{"compound": "Zn4TeS3", "space_group": "P-43m, #215", "method": "GGA-PBE", "remark": "doubtful", "orientationally averaged electronic relative permittivity εr,∞": 6.818}
{"compound": "Ag2Nb2N3F3", "space_group": "C2", "method": "GGA-PBEsol", "remark": "doubtful", "orientationally averaged electronic relative permittivity εr,∞": 8.819, "directionally averaged long-wavelength refractive index": 2.970}
{"compound": "α-Ga2O3", "space_group": "R-3c, #167", "method": "GGA-PBEsol", "orientationally averaged electronic relative permittivity εr,∞": 4.372, "directionally averaged long-wavelength refractive index": 2.091, "birefringence Δn (ne − no)": -0.030, "lab value": "electronic permittivity 3.69 (α, corundum); Ga2O3 (R-3c): refractive index 2.01 (film, 269 nm, at 633 nm, spectroscopic ellipsometry)"}
{"compound": "In2AlGaO6", "space_group": "R3, #146", "method": "GGA-PBEsol", "orientationally averaged electronic relative permittivity εr,∞": 4.440, "directionally averaged long-wavelength refractive index": 2.107, "birefringence Δn (ne − no)": -0.061}
{"compound": "LuInScAlO6", "space_group": "R3, #146", "method": "GGA-PBEsol", "orientationally averaged electronic relative permittivity εr,∞": 4.384, "directionally averaged long-wavelength refractive index": 2.094, "birefringence Δn (ne − no)": -0.068}
{"compound": "NaLiNb2O6", "space_group": "R3", "method": "r²SCAN", "orientationally averaged electronic relative permittivity εr,∞": 4.767, "directionally averaged long-wavelength refractive index": 2.183, "birefringence Δn (ne − no)": -0.076}
{"compound": "HfTi3O8", "space_group": "Immm", "method": "GGA-PBEsol", "orientationally averaged electronic relative permittivity εr,∞": 7.036, "directionally averaged long-wavelength refractive index": 2.653}
{"compound": "ZnCd2F2Br4", "space_group": "I4/mmm", "method": "GGA-PBEsol", "orientationally averaged electronic relative permittivity εr,∞": 3.287, "directionally averaged long-wavelength refractive index": 1.813}
{"compound": "BaSbO2Cl", "space_group": "Cmcm, #63", "method": "GGA-PBEsol", "orientationally averaged electronic relative permittivity εr,∞": 4.198, "directionally averaged long-wavelength refractive index": 2.049}
{"compound": "Cs2AgSbCl6 double perovskite", "space_group": "Fm-3m, #225", "method": "GGA-PBEsol", "orientationally averaged electronic relative permittivity εr,∞": 4.845, "directionally averaged long-wavelength refractive index": 2.201, "birefringence Δn (ne − no)": 0.000}
{"compound": "TiNiSi", "space_group": "F-43m", "method": "GGA-PBEsol", "remark": "doubtful", "orientationally averaged electronic relative permittivity εr,∞": 21.68}
{"compound": "InF3", "space_group": "R-3c, #167", "method": "GGA-PBEsol", "orientationally averaged electronic relative permittivity εr,∞": 2.355, "directionally averaged long-wavelength refractive index": 1.535, "birefringence Δn (ne − no)": 0.015, "lab value": "refractive index 1.453 (at 589 nm, only one index listed)"}